Simulation summary

| Crystal | Symmetry | System | Theory | Result | experiment |
|---|---|---|---|---|---|
| LuBiO3 | Pnma | - | r2SCAN+rVV10 | theoretical bandgap energy 1.96 eV | - |
| MnFeGe | Pnma | - | r2SCAN meta-GGA | formation energy per atom -0.16 eV/atom | - |
| 2H-LiTaS2 | - | - | HSE06 hybrid DFT | theoretical minimum vertical gap between the valence and conduction bands 2.15 eV | - |
| V6O13 | Cm | - | r2SCAN meta-GGA | volume 11.6 Å^3/atom | V6O13 (Pc): volume = 11.54 Å³/atom (95 K, diffraction) |
| KLi2NbO4 | Cc | - | r2SCANh | volume 13.5 Å^3/atom | - |
| Tl2Lu2CdTe5 | P3m1 | - | HSE06 hybrid DFT | formation energy per atom -1.03 eV/atom | - |
| AgMn3O6 | C2/m | - | r2SCAN+U | theoretical bandgap energy 0.45 eV | - |
| RhSn4 | P4/mmm | - | r2SCAN meta-GGA | volume 24.1 Å^3/atom | - |
| MnSe | P-43m | double counting: following, kelvin: 600 | PBEsol+DMFT at 600 K | magnetic-ion character at the poorer band edge in DMFT, set to 0 if gapless or if a wide band determines the gap 0.0 % | - |
| Cs2AuO2I | Cmcm | - | r2SCAN meta-GGA | total magnetic moment per atom 0.00 Bohr magnetons per atom | - |
| Y4Mn3I | I4/mmm | - | DFT (PBE) | theoretical bandgap energy 0.00 eV | - |
| Mg2SBr2 | R-3m | - | r2SCAN+rVV10 | total magnetic moment per atom 0.00 Bohr magnetons per atom | - |
| Ba2MgTeO6 | Fm-3m | - | r2SCAN meta-GGA | formation energy per atom -2.52 eV/atom | - |
| Ca4PbO5 | R-3m | - | r2SCAN meta-GGA | ρ 5.11 g/cm³; cohesion energy 5.30 eV/atom | - |
| Lu2NCl2 | P-3m1 | - | r2SCAN+rVV10 | ρ 7.67 g/cm³; energy above the convex hull of competing phases -29 meV atom⁻¹; cohesion energy 5.61 eV/atom; density of states at the Fermi energy 0.22 per eV per atom | - |
| LaYO2I2 | P21/m | - | HSE06+D3 | theoretical bandgap energy 4.50 eV | - |
| LiPbBr3 | R3c | - | r2SCAN meta-GGA | ρ 5.07 g/cm³; energy above the convex hull of competing phases 19 meV atom⁻¹; cohesion energy 3.00 eV/atom | - |
| LuBiO2Cl2 | Pmma | - | r2SCAN+rVV10 | volume 17.3 Å^3/atom | - |
| SrAgSn | P6_3/mmc | - | r2SCAN meta-GGA | total magnetic moment per atom 0.17 Bohr magnetons per atom | - |
| perovskite NdCrO3 | - | - | DFT (PBE) | shear elastic modulus 87 GPa; modulus of elasticity 223 GPa | - |
| rhombohedral double perovskite Ba2BiTaO6 | - | - | HSEsol | volume 15.3 Å^3/atom | - |
| EuZnAsF | P4/nmm | - | r2SCAN meta-GGA | bulk modulus 62 GPa | - |
| Hf2Os4Ir2B | P4/mmm | - | r2SCAN meta-GGA | total magnetic moment per atom 0.00 Bohr magnetons per atom | - |
| Th2Ru3Ir3B4 | Cmmm | - | r2SCAN meta-GGA | ρ 14.07 g/cm³; energy above the convex hull of competing phases 10 meV atom⁻¹; cohesion energy 7.10 eV/atom; density of states at the Fermi energy 0.31 per eV per atom | - |
| wurtzite GaAs | P6_3mc | - | the RPA on formation and cohesion (on PBE's orbitals) | RPA formation energy -0.41 eV/atom; RPA cohesive energy 3.16 eV/atom | GaAs (F-43m): formation enthalpy = -17 kcal/mol (298 K), cohesive energy = 155.5 kcal/mol (atomization energy per formula unit) |
| Mg2NiRh5B2 | P4/mbm | - | r2SCAN meta-GGA | total magnetic moment per atom 0.15 Bohr magnetons per atom | - |
| Ag2CdSiSe4 | I-42m | - | r2SCAN+rVV10 | total magnetic moment per atom 0.00 Bohr magnetons per atom | - |
| K3SbS4 | I-43m | start: r²SCAN | G₀W₀@r2SCAN | minimum direct G0W0 band gap (r2SCAN starting point) 4.49 eV; energy of the minimum direct gap above E_g in r²SCAN-based G₀W₀ 0.21 eV | - |
| Rb5Pd2Cl9 | C2/m | - | r2SCAN+rVV10 | volume 28.8 Å^3/atom | - |
| PbGeO4 | Cmmm | - | r2SCAN meta-GGA | bulk modulus 188 GPa | - |
| UIrPtSi2 | P4/nmm | - | r2SCAN meta-GGA | volume 17.2 Å^3/atom | - |
| RbPbF3 | Pnma | - | r2SCAN meta-GGA | formation energy per atom -2.65 eV/atom | - |